Calculated properties

With rVV10, we obtain for ordered Al0.5Ga0.5S (Cm, no. 8) (lattice parameters set to AlGaSe2 values) an electron band mass of 0.22 m0. Calculations on MnCoPtAl (F-43m, no. 216) with GGA-PBEsol yield a bulk modulus of 203 GPa. Calculations on rock-salt InTe with GGA-PBEsol yield an average DOS within approximately ±0.2 eV of the Fermi level of 0.461 states/eV per atom and a mean magnitude of the group velocity on the Fermi surface of 10.11 10⁵ m/s. With r²SCAN, we obtain for VFeCu4 (Cmmm, no. 65) (remark: doubtful) an E_form of 0.1 eV per atom. With r²SCAN, we obtain for FeGa4 (P4/mmm, no. 123) an average DOS within approximately ±0.4 eV of the Fermi level of 0.427 states/eV per atom, a degree of spin polarisation around EF of -5.97 % and a maximum site-projected spin moment of 2.391 μ_B. Calculations on Mn3Pd5 (P4/mmm, no. 123) (treated as non-magnetic) with BEEF-vdW (remark: doubtful: it includes the strain energy of another functional's geometry) yield an E − EFM (FM-initialized reference) of 1215 meV per Mn atom. With GGA-PBEsol, we obtain for ordered PbS0.5Te0.5 (R3m, no. 160) (+1% biaxial strain parallel to (0001), zero out-of-plane strain) (remark: doubtful) an electron band mass of 0.13 m0. With GGA-PBEsol, we obtain for Hf2AlN (R3m, no. 160) (lattice parameters set to Hf2InN values) a calculated band-gap energy of 0.0 eV. Experiment gives Mn2B (Fddd) a density of 7.19 g/cm³ (orthorhombic, FeCrB type, single crystal, X-ray diffraction). Calculations on Mn2B (Fddd, no. 70) with r²SCAN yield a lattice constant a of 4.101 Å, a unit-cell parameter b of 7.077 Å, a lattice parameter c of 14.16 Å, a density of 7.799 g/cm^3, a mean nearest-neighbour distance of 2.106 Å and a shortest center-to-vertex distance in the Mn coordination polyhedron of 2.132 Å. Calculations on Cs2Mg2KTlTe4 (Cm) (+1.5% shear strain between [100] and [010]) with revPBE0 yield a calculated minimum direct band gap of 3.365 eV. With GGA-PBEsol, we obtain for Ti6Al3C2N (P6_322, no. 182) an atomic volume of 13 Å³/atom. With HSE, we obtain for In2O2Te (I4/mmm, no. 139) an E_form of -0.9 eV per atom. Calculations on CdSn4Se5 (I4/m) with PET-OMAD-S (machine-learned potential) yield a lowest zone-center optical phonon frequency (negative if imaginary) of 27.48 cm-1. Calculations on Mn2IrIn (F-43m, no. 216) with MS-PBEl yield an average DOS within approximately ±0.2 eV of the Fermi level of 0.559 states/eV per atom, a mean magnitude of the group velocity on the Fermi surface of 4.985 10⁵ m/s, a degree of spin polarisation around EF of 8.11 % and a maximum site-projected spin moment of 3.790 μ_B. When WSe2 (2H) at ambient pressure is measured, the band gap is 1.2 eV (indirect, bulk). With HSE, we obtain for WSe2 (P-3m1, no. 164) (at 8 gigapascals) a calculated band-gap energy of 0.0 eV. Calculations on FrCs2Ag3Sb2 (R-3m, no. 166) with HSE yield an atomic volume of 39 Å³/atom. With rev-vdW-DF2, we obtain for Nb2Ta2S5Se3 (P3m1) (at 3 GPa) an atomic volume of 19 Å³/atom. Calculations on MnTiF6 (P-1, no. 2) (under biaxial strain of -1% in the (010) plane) with GGA-PBEsol yield a distance from Ti to its farthest first-shell neighbor of 1.876 Å and an ε⊥ (normal to the (010) plane) of -0.398 %. Calculations on Ti3TaTl2C2 (P3m1, no. 156) with GGA-PBEsol yield an elastic stiffness constant C33 of 249.4 GPa, an elastic stiffness constant C44 of 89.16 GPa, a ν_VRH of 0.240, a speed of sound (longitudinal, polycrystalline) of 5.056 km/s, a transverse sound velocity vt of the polycrystalline aggregate of 2.957 km/s and a θD^el of 395.5 K. With PET-OMAD-S (machine-learned potential), we obtain for NbVMo4 (P2_1/m, no. 11) (+2.4% biaxial strain parallel to (001), zero out-of-plane strain) a total energy per atom referenced to zero strain of 26.35 meV per atom and a mean in-plane stress (negative in compression) of 10.98 GPa. Calculations on Ni2GaS4 (Fd-3m, no. 227) with LDA (VWN) yield an average DOS within approximately ±0.4 eV of the Fermi level of 0.681 states/eV per atom. With GGA-PBEsol, we obtain for FeCo2Al4 (I4/mmm, no. 139) a bulk modulus of 161 GPa. Calculations on Ba2LaNbO6 (C2/m, no. 12) (shear strain of +3% between the [010] and [100] directions) with HSE06+BSE (remark: doubtful) yield a binding energy of the first direct exciton of 0.655 eV, an optical gap (lowest bright exciton) of 4.301 eV and a BSE refractive index at 589 nm of 2.232. In the lab, Mn2CoAl (F-43m) shows a saturation moment per atom of 0.5 μB (polycrystal, 5 K, SQUID magnetometry). With HSE, we obtain for inverse Heusler Mn2CoAl (remark: doubtful) a net magnetization of 0.5 μ_B/atom.